Calculations on a (100) film of LaIrAl3 (about 9 Å thick, with Ga for the outermost Al) with rev-vdW-DF2 (remark: doubtful) yield an average DOS within approximately ±0.2 eV of the Fermi level of 0.594 states/eV per atom. Calculations on Hf substituting for Ti in Ti2In5 [P4/mbm] (1 in 8) with r2SCAN+SOC (remark: doubtful: it includes the strain energy of another functional's geometry) yield a substitution energy E_sub of 0.0 eV. Calculations on a Hf4VN4(110) slab [I4/m] (thickness t = 14.6 Å) with PBEsol yield a surface energy σ of 3.0 J/m^2. Calculations on Sb substituting for Pb (8-fold site) in PbZrO3 [Pbam] (1 in 8) with optB88-vdW (remark: doubtful: it includes the strain energy of another functional's geometry) yield a substitution energy E_sub of 2.0 eV. With HSE06, we obtain for a Mg2PdSn2(101) slab [I4_1/amd] (thickness t = 9.1 Å) an average DOS within approximately ±0.2 eV of the Fermi level of 0.167 states/eV per atom. Calculations on AsP3 [R3m] with optB86b-vdW yield an average DOS within approximately ±0.4 eV of the Fermi level of 0.185 states/eV per atom. With HSE06+D3(BJ), we obtain for ordered HfS1.2Se0.8 [C2/m] a calculated largest energy gap near the Fermi level of 1.524 eV and a calculated HOMO-LUMO gap of 1.524 eV. Experimentally, HfS1.2Se0.8 (alloy, CdI2-type layered hexagonal, P-3m1) has a band gap of 1.66 eV (300 K, optical absorption). With BLYP, we obtain for the N_O defect (next to 1 Hf and 2 Sn) in Hf2SnGeO8 [Pmmm] (1 out of 24) a total magnetization of the cell of 1 Bohr magnetons and a largest on-site spin moment of 0.559 Bohr magnetons. Calculations on a Ti2CoGa3(10-10) slab [P6_3/mmc] (thickness t = 8.7 Å) with LDA yield a magnetic moment of 0.1 Bohr magnetons per atom. With HSE06, we obtain for Zr substituting for Sc (13-fold site) in Sc3CoAu2 [P4/mmm] (1 in 12) (remark: doubtful) a total magnetization of the cell of 2.899 Bohr magnetons. With HSE06, we obtain for a neutral Na-on-Pd antisite in NaLuPd6O8 [Pm-3] (32-atom cell, from the pure elements) (remark: doubtful: it includes the strain energy of another functional's geometry) a defect formation energy of -0.8 eV. With HSE06, we obtain for the (010) surface of Pt5AgZn6 [Cmmm] (6.0 Å film) (remark: doubtful) an E_vac − EF of 4.7 eV.